Computed values

According to SevenNet-0 (machine-learned potential), pyrochlore Y2Hf2O7 (Fd-3m) (at 16 GPa) (remark: without LO-TO splitting) has a highest phonon wavenumber at q = 0 (without LO–TO splitting) of 844 1/cm. At the PBEsol level, Al2PSb (R3m) (ε_biax = -0.8% in the (11-20) plane) (remark: without LO-TO splitting) shows a highest phonon wavenumber at q = 0 (without LO–TO splitting) of 421 1/cm. According to r²SCAN, CaAlGe (P-6m2) (remark: without LO-TO splitting) has a highest phonon wavenumber at q = 0 (without LO–TO splitting) of 380 1/cm. At the PBE level, a 2D form of NbSe2 (biaxially strained in plane by +2.4%) (remark: without LO-TO splitting) shows a highest phonon wavenumber at q = 0 (without LO–TO splitting) of 268 1/cm. According to PBEsol, Be2RuPt (P4/mmm) (+2.4% shear deformation between [100] and [001]) (remark: without LO-TO splitting) has a highest phonon wavenumber at q = 0 (without LO–TO splitting) of 512 1/cm. At the LDA level, wurtzite GaP (P6_3mc) (remark: without LO-TO splitting) shows a highest phonon wavenumber at q = 0 (without LO–TO splitting) of 374 1/cm. As measured, GaP (zincblende, F-43m) has a highest zone-centre phonon of 365 cm⁻¹ (quoted experimental phonon frequency). At the SevenNet-0 (machine-learned potential) level, ZnTe (F-43m) (ε_biax = +2.4% in the (001) plane) (remark: without LO-TO splitting) shows a highest phonon wavenumber at q = 0 (without LO–TO splitting) of 151 1/cm. In the lab, unstrained ZnTe (zinc blende, F-43m) shows a highest zone-centre phonon of 177 cm⁻¹ (single crystal, 300 K, off-resonance Raman). At the PBE level, Nb2S5 (Cmmm) (remark: without LO-TO splitting) shows a highest phonon wavenumber at q = 0 (without LO–TO splitting) of 375 1/cm. According to PET-OMAD-S (machine-learned potential), Zr3Sn3N8 (R3) (remark: without LO-TO splitting) has a highest phonon wavenumber at q = 0 (without LO–TO splitting) of 747 1/cm. At the MACE-MPA-0 (machine-learned potential) level, alpha-NiS (P63/mmc) (+2% biaxial strain in the (0001) plane, other dimensions held) (remark: without LO-TO splitting) shows a highest phonon wavenumber at q = 0 (without LO–TO splitting) of 249 1/cm. In the lab, unstrained NiS (R3m) shows a highest zone-centre phonon of 370 cm⁻¹ (Raman). At the REBO (force field) level, a 2D form of MoS2 (uniaxial strain of -0.8% in the sheet plane, transverse to the shortest primitive vector) (remark: without LO-TO splitting) shows a highest phonon wavenumber at q = 0 (without LO–TO splitting) of 503 1/cm. At the LDA level, ZrSe2 (P-3m1) (remark: without LO-TO splitting) shows a highest phonon wavenumber at q = 0 (without LO–TO splitting) of 250 1/cm. According to MACE-MPA-0 (machine-learned potential), PbSi2N4 (I-42d) (remark: without LO-TO splitting) has a highest phonon wavenumber at q = 0 (without LO–TO splitting) of 721 1/cm. According to SevenNet-0 (machine-learned potential), HfCrW (Imma) (remark: without LO-TO splitting) has a highest phonon wavenumber at q = 0 (without LO–TO splitting) of 201 1/cm. According to MACE-MPA-0 (machine-learned potential), B4P2AsSb (Pmm2) (+1% strain applied along the [001] axis) (remark: without LO-TO splitting) has a highest phonon wavenumber at q = 0 (without LO–TO splitting) of 546 1/cm. According to PBEsol, TaGe (F-43m) (remark: without LO-TO splitting) has a highest phonon wavenumber at q = 0 (without LO–TO splitting) of 244 1/cm.